First-principles data

GGA-PBEsol gives Ga<sub>5</sub>AlN<sub>6</sub> (Cm) an average volume per atom of 11.2 Å^3/atom.

rev-vdW-DF2 gives B<sub>3</sub>N<sub>2</sub>As (P-6m2) a ΔH<sub>f</sub> of -0.22 eV per atom.

GGA-PBEsol gives La2Si2O7 (Fd-3m) an average volume per atom of 11.3 Å^3/atom. Measurements on La2Si2O7 (P-1) find a volume of 13.17 Å³/atom (diffraction).

MACE-MPA-0+D3(BJ) (machine-learned potential) predicts that Ga<sub>3</sub>As<sub>2</sub>Sb (Imm2) (-1% equibiaxial strain in (100)) has a strain energy of 1.914 meV per atom and a half-trace of the in-plane stress tensor (compression negative) of -1.257 GPa.